| formula | symmetry | expt. | functional | mean atomic volume [Å^3/atom] |
|---|---|---|---|---|
| AgNbZr | P4/nmm, #129 | - | DFT-r2SCAN | 19.2 |
| SnPdLi | P4/nmm, #129 | - | r2SCAN+rVV10 | 19.1 |
| sodalite-type Al₆Ca₄O₁₂Te | - | - | DFT-r2SCAN | 16.7 |
| TaYSr₂O₆ | I4/m, #87 | TaYSr2O6 (P21/c): volume 14.04 Å³/atom (293 K, diffraction) | r2SCAN+rVV10 | 14.0 |
| MgAc | Pm-3m, #221 | - | DFT-r2SCAN | 35.2 |
| Ga₂Ta₄C | P-3m1, #164 | - | DFT-r2SCAN | 15.7 |
| B2 ZnRh | - | - | DFT-r2SCAN | 13.3 |
| Ti4MoC4N | R-3m | - | DFT-r2SCAN | 10.0 |
| IrZrGe | Pnma, #62 | - | DFT-r2SCAN | 16.8 |
| AlHf₂C MAX phase | - | - | DFT-r2SCAN | 16.5 |
| Mg2Ga2S5 | P-3m1 | - | vdW-DF3-opt2 | 20.1 |
| SbSiTe₃ | R3m, #160 | - | r2SCAN+rVV10 | 29.1 |
| ordered CdSiAs₁.₅P₀.₅ | C2, #5 | - | DFT-HSE06 | 23.2 |
| laurionite-type SrOHI | - | - | DFT-r2SCAN | 22.4 |
| K2MnTe2 | Ibam | volume 36.25 Å³/atom (diffraction) | DFT-r2SCAN | 36.4 |
| RhAs₂ | P2₁/c, #14 | - | DFT-HSE06 | 17.1 |
| AlPd₆Li | P4/mmm, #123 | - | DFT-r2SCAN | 14.4 |
| HoTlTe₄ | P4/nbm, #125 | - | DFT-r2SCAN | 33.5 |
| CaAcHg2 | Fm-3m | - | r2SCAN+rVV10 | 29.4 |
| PtK₂C₂ | P-3m1, #164 | - | DFT-r2SCAN | 23.7 |
| AgIn2SbTe2 | I-4m2 | - | DFT-r2SCAN | 34.5 |
| ordered BeTe₀.₅Se₀.₅ | I-42d, #122 | - | DFT-HSE06 | 19.6 |
| Ca₅Ge₂Sb | I4/mcm, #140 | - | DFT-r2SCAN | 28.1 |
| BiCa₆O₈ | Fm-3m, #225 | - | DFT-r2SCAN | 14.9 |